Simulation summary

1. delafossite PdCoO2, +3.6% shear, axes [11-20] and [1-100]: PET-MAD-S 1.6 (machine-learned potential) E_strain 4.361 meV/atom, σ_shear 3.773 GPa
2. ScTeBr in C2/m: BEEF-vdW lowest optical-branch frequency at the BZ center (negative for an imaginary mode) 28.76 cm^-1
3. BaAuZn3 in I4mm: DFT-PBEsol (remark: without LO-TO splitting) ω_max(Γ) 160 cm^-1
4. La2InSi2 in Immm: DFT-PBEsol resistivity ρ at 300 K 45 micro-ohm cm
5. NbNiGe in P-62m: LAK cell volume per atom 15 Å³ per atom
6. NbSi in P2_13: DFT-r2SCAN electron-phonon coupling constant λ 0.469, electronic MFP λ_e (T = 300 K) 5.430 nm
7. Ti2PtNiAl2 in P-6m2: DFT-PBEsol ρ × λ parallel to the c axis 4.686 10⁻¹⁶ Ω m²
8. Ba2AlInO5 in Fmm2: DFT-r2SCAN highest Gamma-point phonon wavenumber of the calculated cell 815.8 cm^-1
9. ordered EuS0.25Se0.5Te0.25 in Cmmm: DFT-PBEsol cell volume per atom 27 Å³ per atom
10. ZnGa2O4 in Imma: DFT-PBEsol lowest optical-branch frequency at the BZ center (negative for an imaginary mode) 97.64 cm^-1, mean high-frequency relative permittivity 4.478, lattice thermal conductivity at 300 K, averaged over x, y and z 17.98 W/m-K, average κ_L at 300 K (isotopically pure) 18.29 W/m-K, directionally averaged long-wavelength refractive index 2.116; vs experimental value: ZnGa2O4 (Fd-3m): electronic permittivity = 3.78 (single crystal, infrared ellipsometry); ZnGa2O4 (spinel, Fd-3m): thermal conductivity = 22.13 W/(m K) (single crystal, 298 K), refractive index = 1.936 (single crystal, at 800 nm, ellipsometry)
11. PbSi2CGe2 in P3m1, +1% isotropic strain within the (11-20) plane: mBEEF cell volume per atom 20 Å³ per atom
12. ordered SrSe0.5Te0.5 in R3m: DFT-HSE06 calculated minimum direct energy gap 3.236 eV
13. Zn2AlBiO6 in R3: DFT-PBEsol lowest optical-branch frequency at the BZ center (negative for an imaginary mode) 105.6 cm^-1
14. SbSO in I4/mmm: AM05 electronic density of states near the Fermi level (within about 0.2 eV) 0.107 states/eV per atom
15. Y6Zn2AlIn3 in I4mm: PET-OMat-S (machine-learned potential) polycrystalline transverse sound velocity 2.258 km/s, Debye temperature from elastic constants 256.8 K
16. Y2Se2Te in P-3m1: DFT-PBEsol cell volume per atom 28 Å³ per atom
17. 8H-SiC in P6_3mc, uniaxial strain ε = -1.5% along [1-100]: r2SCAN+D3(BJ)-ATM E_strain 3.653 meV/atom, uniaxial stress σ (positive in tension) -7.626 GPa
18. SrPdSi3 in I4mm: r2SCAN+SOC E_form -0.5 eV per atom
19. ordered BaAgBiSe0.5S2.5 in Pm: DFT-PBEsol polycrystalline transverse sound velocity 1.934 km/s, Debye temperature from elastic constants 217.3 K
20. In2BiO2 in Fmmm: SevenNet-0 (machine-learned potential) cell volume per atom 19 Å³ per atom
21. K2PbSe2O8 in R-3m, (11-20) plane strained biaxially by -2.4%, remaining dimensions unchanged: MVS calculated minimum direct energy gap 4.885 eV
22. hexagonal La2O3, uniaxial strain ε = -0.75% along [1-100]: mBEEF cell volume per atom 16 Å³ per atom; vs experimental value: unstrained La2O3 (Ia-3): volume = 18.62 Å³/atom (diffraction)
23. Ca4Pd4LiZn in C2/m: DFT-PBEsol K_0 61 GPa
24. chalcopyrite ZnSiN2: BEEF-vdW lowest optical-branch frequency at the BZ center (negative for an imaginary mode) 178.2 cm^-1